{"compound": "Ag-In-Sn compound Ag₆InSn", "space_group": "P4/mmm", "method": "SevenNet-0 (machine-learned potential)", "lowest zone-center optical phonon frequency (negative if imaginary) [1/cm]": 46.59}
{"compound": "zinc-blende indium phosphide", "system": "-1% isotropic strain within the (001) plane", "method": "PET-OMat-S (machine-learned potential)", "lowest zone-center optical phonon frequency (negative if imaginary) [1/cm]": 286.1}
{"compound": "molybdenum diselenide", "system": "two-dimensional crystal", "method": "PBE", "lowest zone-center optical phonon frequency (negative if imaginary) [1/cm]": 162.1}
{"compound": "Cr1 I1 O1", "system": "two-dimensional crystal", "method": "r2SCAN", "remark": "not the ground state", "lowest zone-center optical phonon frequency (negative if imaginary) [1/cm]": 41.26}
{"compound": "boron nitride", "space_group": "Fmm2", "system": "-3% [001] uniaxial strain, lateral dimensions fixed", "method": "GFN1-xTB (tight binding)", "lowest zone-center optical phonon frequency (negative if imaginary) [1/cm]": 614.2}
{"compound": "indium gallium aluminum antimonide (In₂GaAlSb₄)", "space_group": "P3m1", "system": "+2.4% isotropic strain within the (0001) plane", "method": "PET-MAD-S 1.6 (machine-learned potential)", "lowest zone-center optical phonon frequency (negative if imaginary) [1/cm]": 31.17}
{"compound": "Li2MgBi", "space_group": "P4/mmm", "method": "PBE", "lowest zone-center optical phonon frequency (negative if imaginary) [1/cm]": 116.0}
{"compound": "indium aluminum arsenide (InAl₂As₃)", "space_group": "P3m1", "method": "PBE+D3(BJ)", "lowest zone-center optical phonon frequency (negative if imaginary) [1/cm]": 43.95}
{"compound": "cubic perovskite lead metastannate", "method": "PBEsol", "lowest zone-center optical phonon frequency (negative if imaginary) [1/cm]": -115.0}
{"compound": "S1 Se1 Zn2", "space_group": "P3m1", "system": "under 3 GPa", "method": "PET-OMat-S+D3(BJ) (machine-learned potential)", "lowest zone-center optical phonon frequency (negative if imaginary) [1/cm]": 40.68}
{"compound": "indium gallium aluminum arsenide (InGaAlAs₃)", "space_group": "P3m1", "system": "under uniaxial strain of -0.75% in the [112̄0] direction", "method": "SevenNet-0 (machine-learned potential)", "lowest zone-center optical phonon frequency (negative if imaginary) [1/cm]": 42.26}
{"compound": "lanthanum bismuth aluminum oxide (LaBiAl₂O₆)", "space_group": "P4/mmm", "method": "MACE-MPA-0 (machine-learned potential)", "lowest zone-center optical phonon frequency (negative if imaginary) [1/cm]": -164.2}
{"compound": "Al1 As1 In1 Sb1", "space_group": "Pmm2", "system": "biaxially strained by +2.4% in the (001) plane, cell otherwise fixed", "method": "PET-MAD-S 1.6 (machine-learned potential)", "lowest zone-center optical phonon frequency (negative if imaginary) [1/cm]": 63.30}
{"compound": "KF", "space_group": "Fm-3m", "system": "+2% uniaxial strain along [001], other dimensions held", "method": "PBE+D3(BJ)", "lowest zone-center optical phonon frequency (negative if imaginary) [1/cm]": 153.4, "relative permittivity εr (electronic contribution, averaged over directions)": 1.972, "static refractive index n(0) averaged over directions": 1.404, "Δn (ne − no)": 0.000, "expt.": "unstrained KF (Fm-3m): electronic permittivity = 1.85, refractive index = 1.352 (single crystal, at 589 nm, 298 K)"}
{"compound": "grattarolaite (Fe₃PO₇)", "space_group": "R3m", "method": "MACE-MPA-0 (machine-learned potential)", "remark": "not the ground state", "lowest zone-center optical phonon frequency (negative if imaginary) [1/cm]": 20.07}
{"compound": "Ba1 Br1 I1", "space_group": "F4̄3m", "system": "under 2 GPa", "method": "PBEsol", "lowest zone-center optical phonon frequency (negative if imaginary) [1/cm]": 94.22}
{"compound": "platinum cobalt nickel silicide (Pt₂CoNiSi₈)", "space_group": "R3m", "method": "SevenNet-l3i5 (machine-learned potential)", "lowest zone-center optical phonon frequency (negative if imaginary) [1/cm]": 30.17}
{"compound": "Mg2PBr", "space_group": "P-6m2", "method": "PBEsol", "lowest zone-center optical phonon frequency (negative if imaginary) [1/cm]": 65.73}
{"compound": "Li-Mg-Au-Sn compound LiMgAuSn", "space_group": "F4̄3m", "method": "MACE-MPA-0 (machine-learned potential)", "lowest zone-center optical phonon frequency (negative if imaginary) [1/cm]": 96.22}
{"compound": "hafnium tantalum silicide (HfTaSi₄)", "space_group": "F222", "method": "PET-OMat-S (machine-learned potential)", "lowest zone-center optical phonon frequency (negative if imaginary) [1/cm]": 122.0}
{"compound": "zirconium tungsten nitride (Zr₂W₃N₅)", "space_group": "R3̄m", "method": "PET-OMat-S (machine-learned potential)", "lowest zone-center optical phonon frequency (negative if imaginary) [1/cm]": -82.12}
{"compound": "palladium ditelluride", "space_group": "P3̄m1", "method": "PBE+D3(BJ)", "lowest zone-center optical phonon frequency (negative if imaginary) [1/cm]": 74.06}
{"compound": "Ru-Al compound RuAl₂", "space_group": "I4/mmm", "system": "under uniaxial strain of -1% in the [100] direction", "method": "MACE-MPA-0 (machine-learned potential)", "lowest zone-center optical phonon frequency (negative if imaginary) [1/cm]": 230.3}
{"compound": "Ca1 H2 O2", "system": "two-dimensional crystal, biaxial in-plane strain ε = +0.75%", "method": "PBE", "lowest zone-center optical phonon frequency (negative if imaginary) [1/cm]": 230.8}
{"compound": "Bi1 Nb2 P1 S4", "space_group": "P3̄m1", "method": "PET-OMAD-S (machine-learned potential)", "lowest zone-center optical phonon frequency (negative if imaginary) [1/cm]": 27.04}
{"compound": "beta-gallium(II) sulfide", "system": "+2% isotropic strain within the (0001) plane", "method": "PBE+D3(BJ)", "lowest zone-center optical phonon frequency (negative if imaginary) [1/cm]": 23.59}
{"compound": "Ge", "space_group": "Ia-3", "method": "PBEsol", "lowest zone-center optical phonon frequency (negative if imaginary) [1/cm]": 72.16}
{"compound": "Ni3SO6", "space_group": "R3", "system": "on the lattice of Ni3SeO6", "method": "r2SCAN", "lowest zone-center optical phonon frequency (negative if imaginary) [1/cm]": 126.4}
{"compound": "strontium zirconium ruthenium oxide (Sr₃Zr₂RuO₉)", "space_group": "P4/mmm", "method": "MACE-MPA-0 (machine-learned potential)", "lowest zone-center optical phonon frequency (negative if imaginary) [1/cm]": -78.14}
{"compound": "magnesium lead zirconium oxide (Mg₂PbZrO₆)", "space_group": "Fm3̄m", "method": "PBEsol", "lowest zone-center optical phonon frequency (negative if imaginary) [1/cm]": -303.5}
{"compound": "Ge1 Ru4 Si3", "space_group": "R3", "system": "+2% isotropic strain within the (0001) plane", "method": "PET-OMAD-S (machine-learned potential)", "lowest zone-center optical phonon frequency (negative if imaginary) [1/cm]": 128.1}
{"compound": "C1 Ca3 Te1", "space_group": "Pm3̄m", "system": "-2.25% [001] uniaxial strain, lateral dimensions fixed", "method": "RPBE", "lowest zone-center optical phonon frequency (negative if imaginary) [1/cm]": 66.74}